Calculated properties

According to SOGGA, layered NbLiO$_{2}$ (under biaxial strain of +2% in the (10-10) plane) (remark: without LO-TO splitting) has a highest phonon wavenumber at q = 0 (without LO–TO splitting) of 692 1/cm.
According to SOGGA, monoclinic AlNbO4 (space group C2/m) (-2% biaxial strain in the (001) plane) has a calculated energy gap of 3.59 eV.
According to r²SCAN, Zn$_{3}$Cu$_{2}$La (space group P6/mmm, #191) has a density of states within about 0.2 eV of the Fermi energy of 0.482 states/eV per atom, a ħω_p (directional average) of 5.152 eV, a ħω_p,ab of 4.969 eV, a bare c-axis plasma frequency ω$_{p}$,c of 5.501 eV, an orientationally averaged ρλ figure of merit of 11.99 10⁻¹⁶ Ω m² and a ρ$_{0λ}$ within the basal plane of 12.48 10⁻¹⁶ Ω m².
At the r²SCAN level, PbTa$_{3}$ (space group Cmcm, #63) shows a density of states within about 0.2 eV of the Fermi energy of 0.539 states/eV per atom.
According to GGA-PBEsol, CoCN$_{2}$ (space group P6$_{3}$/mmc, #194) has a density of states within about 0.4 eV of the Fermi energy of 0.463 states/eV per atom.
According to GGA-PBEsol, NiCdC$_{2}$O$_{6}$ (space group R-3, #148) (under biaxial strain of +2% in the (0001) plane) (remark: without LO-TO splitting) has a highest phonon wavenumber at q = 0 (without LO–TO splitting) of 1385 1/cm.
According to RPA@r2SCAN, InPtMg (space group F-43m, #216) has a formation energy of -0.61 eV/atom.
According to SOGGA, Al$_{2}$Ni$_{2}$RuGe (space group I4/mmm, #139) (remark: doubtful: the cell and its end members may not have kept one structure) has a formation energy referenced to the P4/mmm phases of RuNi$_{2}$Al$_{3}$ and RuNi$_{2}$Ge$_{3}$ of -17.99 meV atom⁻¹.
At the r²SCAN level, In4GaP2Sb3 (space group R3m) (+0.8% biaxial strain in the (0001) plane) shows an out-of-plane strain normal to (0001) of -0.433 %.
According to HSE, PtV (space group P4/mmm, #123) (-2% [001] uniaxial strain) has a density of states within about 0.2 eV of the Fermi energy of 0.421 states/eV per atom, a mean magnitude of the group velocity on the Fermi surface of 6.918 10⁵ m/s, an energy difference ΔE with respect to the unstrained lattice of 6.100 meV atom⁻¹ and a uniaxial stress σ (positive in tension) of -7.145 GPa.
At the HSE level, InGaAl2N4 (space group P-42m) (+1.6% biaxial strain in the (110) plane) shows a calculated lowest direct band-gap energy E$_{dir}$ of 2.873 eV.
At the GGA-PBEsol level, ZnPdRhCd (space group F-43m, #216) (constrained to the MgRhPdZn lattice) shows a min. optical phonon freq. at Γ (imag. as negative) of 177.9 1/cm.
According to HSE, YCsS$_{2}$ (space group P6$_{3}$/mmc, #194) has a calculated lowest direct band-gap energy E$_{dir}$ of 3.783 eV.
According to GGA-PBEsol, PbCa$_{2}$S$_{3}$ (space group P-3m1, #164) (remark: without LO-TO splitting) has a highest phonon wavenumber at q = 0 (without LO–TO splitting) of 299 1/cm.
According to r²SCAN, TlGaCl2F4 (space group C2/m) (remark: without LO-TO splitting) has a highest phonon wavenumber at q = 0 (without LO–TO splitting) of 517 1/cm.
At the HSE level, ordered Sr$_{0.5}$Ca$_{0.5}$N$_{2}$ (space group C2, #5) (+1% [010] uniaxial strain) shows a density of states within about 0.2 eV of the Fermi energy of 0.369 states/eV per atom, an energy difference ΔE with respect to the unstrained lattice of 0.257 meV atom⁻¹ and a uniaxial stress σ (positive in tension) of 0.576 GPa.
According to SOGGA11, InNb$_{6}$Ti (space group Pm-3, #200) has a calculated energy gap of 0.00 eV.
According to MACE-MPA-0 (machine-learned potential), InAlCdO$_{4}$ (space group Imma, #74) has a transverse wave speed c$_{T}$ in a polycrystalline solid of 3.055 km s⁻¹ and a Debye temperature Θ$_{D}$ from the average sound velocity of 438.8 K.
According to PET-OMAD-S (machine-learned potential), CuIr$_{2}$Ti (space group P4/mmm, #123) has a formation energy of -0.53 eV/atom.
At the HSE level, Sn$_{2}$AuSb (space group R-3m, #166) (under biaxial strain of +1% in the (0001) plane) (remark: without LO-TO splitting) shows a highest phonon wavenumber at q = 0 (without LO–TO splitting) of 125 1/cm.
According to WC, AlHfY (space group P4/nmm, #129) has a density of states within about 0.2 eV of the Fermi energy of 1.078 states/eV per atom.
According to HSE, TaTlF$_{6}$ (space group R-3m, #166) has an a of 7.908 Å, a volumetric mass density of 5.566 g/cm³ and an average nearest-neighbor distance of 2.045 Å.
According to OFR2, Ga$_{3}$CuPd$_{2}$Mg$_{3}$ (space group P-62m, #189) has a calculated energy gap of 0.00 eV.
According to r2SCAN+rVV10, SrC$_{2}$ (space group P4$_{2}$/mnm, #136) has a calculated energy gap of 2.24 eV.
According to HSE12, Mg3N2 (space group P63/mmc) (-2.25% biaxial strain in the (0001) plane, other dimensions held) has a calculated energy gap of 3.15 eV. Experimentally, unstrained Mg3N2 (Ia-3) has a band gap of 2.8 eV.
According to LDA, ordered Sn$_{0.5}$Ge$_{0.25}$Si$_{0.25}$ (space group Cm, #8) (remark: doubtful) has a mean magnitude of the group velocity on the Fermi surface of 8.586 10⁵ m/s.
At the PBEsol+DMFT level, MnO (space group Cmc2$_{1}$, #36) shows a largest screened d-shell local moment in the paramagnetic phase of 4.819 μ_B and a highest instantaneous on-site magnetic moment of the d electrons of 4.837 μ_B.
According to HSE, VMgO$_{2}$ (space group C2/m, #12) (-1% [100] uniaxial strain) has a calculated energy gap of 2.93 eV.
At the PBEsol+D3(BJ) level, PF$_{3}$ (space group Ama2, #40) (under 1 GPa) (remark: without LO-TO splitting) shows a highest phonon wavenumber at q = 0 (without LO–TO splitting) of 792 1/cm.
At the r2SCAN+rVV10+SOC level, ZnNS3 (space group C2/m) shows a cell volume per atom of 17.0 Å3/atom.
According to GGA-PBEsol, SnAg$_{2}$Au$_{2}$Sb (space group R3m, #160) has a C$_{33}$ of 133.7 GPa, a C$_{44}$ of 9.10 GPa, a ħω_p (directional average) of 5.776 eV, a ħω_p,ab of 5.800 eV, a bare c-axis plasma frequency ω$_{p}$,c of 5.730 eV and an orientationally averaged ρλ figure of merit of 13.98 10⁻¹⁶ Ω m².
According to OFR2, NbTi$_{2}$Si$_{2}$ (space group P4/mbm, #127) has a calculated energy gap of 0.00 eV.